Calculated properties

Compound	Symmetry	System	Theory	Remark	Formation energy per atom [eV atom⁻¹]	experiment
Si9Ge3N16	P1	-	WC	doubtful: it includes the strain energy of another functional's geometry	-1.1	-
Hg2SnS2Te	Imm2	-	DFT (PBEsol)	-	-0.2	-
BaSrZrSnO6	P4_2/mmc	-	DFT (PBEsol)	-	-2.8	-
HfZr2TiSi8	Amm2	-	LAK	doubtful: it includes the strain energy of another functional's geometry	-0.5	-
ZrPtP2Cl2	P2/m	-	MACE-MPA-0 (machine-learned potential)	-	-0.6	-
BaSnZr2O6	Cmcm	-	MACE-MPA-0 (machine-learned potential)	-	-3.0	-
AgVS2O8	C2/m	-	PBE+U	-	-1.9	-
B2 RuGa	-	-	DFT (PBE)	-	-0.3	formation enthalpy -70.8 kJ/mol (powder, high-temperature direct synthesis calorimetry)
ZrMoN2	R-3m	-	DFT (r2SCAN)	doubtful: it includes the strain energy of another functional's geometry	-1.1	-
Co3Ni2Ag	P-3m1	-	DFT (PBE)	-	0.2	-
PtSb	P6_3/mmc	initialized in the wurtzite phase	DFT (PBEsol)	-	-0.1	-
HfZrNb2O8	Pm	-	DFT (PBEsol)	-	-3.0	-
Sn2ZrMo2S10	P-3m1	-	rVV10	-	-0.7	-
Cd3MgS3Se	P3m1	-	PET-MAD-S 1.6 (machine-learned potential)	-	-1.0	-
NbWSTe3	P3m1	-	LAK	doubtful: it includes the strain energy of another functional's geometry	-0.3	-
TaN	P6_3/mmc	-	PET-OMAD-S (machine-learned potential)	-	-1.3	TaN (hexagonal): formation enthalpy -251 kJ/mol, or -1.3 eV/atom (298 K)